First-principles data

BaLa4In5 (space group No. 123) was studied in r²SCAN, where its field gradient Vzz (Ba) equals -6.19 ×10²¹ V/m², its field gradient's asymmetry (Ba) equals 0.00, its quadrupole coupling size (Ba) equals 35.3 MHz and its highest NQR line (Ba) equals 17.7 MHz.
Within r²SCAN, NaBiWO4(SO4) (space group No. 82) is found to have an energy above hull of 20 meV/atom, a cohesive energy of 4.97 eV/atom, a density of 6.30 g/cm³ and a formation energy with spin-orbit coupling of -1.834 eV/atom.
Within r2SCAN+U+rVV10, Hg3CrO2F6 (space group C2/m) is found to have an electron mass within layers of 30 m_e, an electron density of states mass of 15 m_e, an effective density of conduction states at 300 K of 1.5e+21 per cm³, a distance to the next conduction band of its spin of 0.76 eV, a hole mass of 4.7 m_e and a hole mass within layers of 4.6 m_e.
Ca7Au3 (space group No. 186) was studied in r²SCAN, where its volume equals 31 Å³/atom. In experiments on Ca7Au3 (Pbca), the volume is 31.17 Å³/atom (diffraction).
Within r²SCAN, Pa2Ir6B (space group No. 225) is found to have a states at Fermi level with spin-orbit coupling of 0.50 per eV per atom.
CoTe2 (space group No. 186) was studied in r2SCAN+rVV10, where its colour CIELAB (L*) equals 75, its colour CIELAB (a*) equals -5, its colour CIELAB (b*) equals 5 and its colour CIELAB (C*) equals 7.
Within r²SCAN, YGaAl (space group Pnma) is found to have an interband ε2 (0.5 eV) of 42, an interband ε2 (0.75 eV) of 37, an interband ε2 (1 eV) of 32, an interband ε2 (1.25 eV) of 25, an interband ε2 (1.5 eV) of 24 and an interband ε2 (2 eV) of 23.
Within r²SCAN, Ba2In6Ga3 (space group P-62m) is found to have a quadrupole coupling size (Ga) of 3.97 MHz and a highest NQR line (Ga) of 2.17 MHz.
YPtSn (space group No. 62) was studied in r²SCAN, where its interband ε2 (3 eV) equals 11 and its interband ε2 (5 eV) equals 9.1.
Nb3Co6Si2 (space group No. 229) was studied in r²SCAN, where its field gradient Vzz (Nb) equals -1.89 ×10²¹ V/m², its field gradient's asymmetry (Nb) equals 0.00, its quadrupole coupling size (Nb) equals 14.6 MHz, its highest NQR line (Nb) equals 2.43 MHz, its field gradient Vzz (Co) equals 1.42 ×10²¹ V/m² and its field gradient's asymmetry (Co) equals 0.55.
Within r2SCAN shifted to the HSE06 gap, Ce2YTiN5 (space group No. 36) is found to have a refractive index at long wavelengths of 2.96, an electronic permittivity of 8.73, a refractive index at 589 nm of 3.41, a birefringence at long wavelengths of 0.088, a birefringence at 589 nm of 0.128 and an onset of direct absorption at 1 per μm of 2.40 eV.
Within r2SCAN+rVV10, the 119Sn Mössbauer resonance in NaAgSn2Br6 (space group No. 146) is found to have a mean isomer shift against CaSnO3 or SnO2 of 4.06 mm/s.